DFT results

| Formula | Symmetry | Case | measured | Method | Result |
|---|---|---|---|---|---|
| γ-TeO2 | - | +2% uniaxial deformation along [001], cell otherwise fixed | unstrained TeO2 (amorphous): optical gap = 3.79 eV (UV optical absorption) | SG4 | calculated band gap Eg 2.89 eV |
| Ga5 Mn2 | P4/mbm, tetragonal | (001)-plane biaxial strain: -1.5% | unstrained Ga5 Mn2 (P4/mbm): saturation moment per atom = 0.3871 μB (magnetisation measurement) | r2SCAN | net spin moment 0.72 μB per atom |
| Co5 Mn2 | R-3m, rhombohedral | - | - | PBEsol | near-Fermi-level density of states (DOS, window half-width ≈ 0.2 eV) 1.324 states/eV per atom; spin polarization P close to the Fermi level -39.76 %; maximum spin magnetic moment on a single atom 1.630 μB |
| Au2 Ta5 V1 | P-4m2, tetragonal | - | - | MACE-MPA-0 (machine-learned potential) | ΔHf -0.05 eV atom⁻¹ |
| Ag2 S1 Se3 Si1 Zn1 | Cm, monoclinic | +2.4% (001) biaxial strain, out-of-plane dimension fixed | - | HSE06 | calculated band gap Eg 1.79 eV |
| FeNi9Zn2 | P4/mmm | - | - | PBEsol+SOC | near-Fermi-level density of states (DOS, window half-width ≈ 0.4 eV) 1.086 states/eV per atom; maximum spin magnetic moment on a single atom 2.695 μB; largest single-atom μ_orb (magnitude) 0.052 μB |
| Mo1 Re1 Se8 Ta1 W1 | Pmm2, orthorhombic | - | - | PBEsol+DMFT | largest paramagnetic-state d-shell local moment at long times 0.110 μB; largest instantaneous d-shell moment m_inst 1.764 μB; m*/m_band 1.020 |
| Co3 Mn2 Sn1 | P-3m1, trigonal | lattice fixed to that of Mn2Co3Ge | - | PBEsol+DMFT | largest paramagnetic-state d-shell local moment at long times 3.286 μB; largest instantaneous d-shell moment m_inst 3.491 μB |
| C1 N2 O1 Se2 | P212121, orthorhombic | under an applied pressure of 2 GPa | - | r2SCAN+D3(BJ) | effective mass of electrons 0.98 m0 |
| Co1 Ge1 Ru1 Zr1 | F-43m, cubic | - | - | LDA | near-Fermi-level density of states (DOS, window half-width ≈ 0.2 eV) 0.712 states/eV per atom; Fermi-surface average of vF 2.450 10⁵ m/s; spin polarization P close to the Fermi level 23.55 %; maximum spin magnetic moment on a single atom 0.594 μB |
| CdZn4S2Te3 | Cm | - | - | Stillinger-Weber (force field) | Hill-averaged shear modulus GH 29.92 GPa; Hill Young's modulus EH 79.09 GPa; νH 0.322; speed of sound (longitudinal, polycrystalline) 4.639 km s⁻¹; polycrystalline transverse sound velocity 2.379 km s⁻¹; Debye temperature derived from elastic moduli 268.6 K |
| Cu2 Mn1 S1 Se3 Si1 | Cm, monoclinic | lattice fixed to that of Cu2CdSiSSe3 | - | r2SCAN | net spin moment 0.62 μB per atom |